PBEsol predicts that ZrMoN2 in C2/m (+1.6% biaxial strain in the (001) plane, other dimensions held) has a mean nearest-neighbour distance of 2.184 Å, a shortest Mo–neighbor distance in the first coordination shell of 2.122 Å and a maximum distance from Mo to its first-shell neighbors of 2.377 Å.
MEAM (force field) predicts that hcp Ca in P63/mmc (started as hcp) has an energy relative to fcc of 5.02 meV per atom.
r2SCAN predicts that Si5C4Ge in I-4m2 (+1.5% uniaxial strain along [001]) has a volume of 12.0 Å3/atom.
PBE gives tetragonal ordered GaAs₀.₅Sb₀.₅ in P-4m2 a density ρ of 6.414 g/cm^3, a mean nearest-neighbour distance of 2.757 Å, a unit-cell parameter a of 5.350 Å, a cell length c of 3.041 Å and an average Ga-site bond length (6 nearest neighbors) of 2.875 Å.
BLYP predicts that orthorhombic Al12 Nb1 Ta1 W2 in Pmmm (remark: doubtful: it includes the strain energy of another functional's geometry) has a formation energy per atom of -0.21 eV per atom.
revPBE+D3(BJ) predicts that cinnabar-type mercury(II) oxide has a calculated minimum direct energy gap of 1.297 eV.
r2SCAN predicts that monoclinic Ge1 Si1 W1 in Cm ([010] axis strained uniaxially by +3%) has a maximum distance from W to its first-shell neighbors of 2.726 Å and a mean transverse normal strain of -0.379 %.
PW91 predicts that rhombohedral Al1 Ga2 Lu1 O6 in R3 (remark: doubtful: it includes the strain energy of another functional's geometry) has a formation energy per atom of -2.50 eV per atom.
PBE gives trigonal ordered In₀.₅Al₀.₅N in P3m1 (applied [1-100]–[0001] shear of +3.6%) an E(ε) − E(0) of 3.215 meV per atom and a shear stress of 2.154 GPa.
PET-OMat-S (machine-learned potential) gives monoclinic Pb2 S1 Se3 Zn2 in Pm a volume of 25.0 Å3/atom.
Measurements on FeGe (cubic B20, P213) find a saturation moment per atom of 0.5 μB. LDA predicts that hexagonal FeGe in P6/mmm has a magnetic moment of 0.63 μB/atom.
rigid-ion Morse (force field) predicts that tetragonal ordered Sn₀.₅Si₀.₅O₂ in P-42₁m ((001) biaxial strain, ε = +0.75%) has a volume of 10.2 Å3/atom.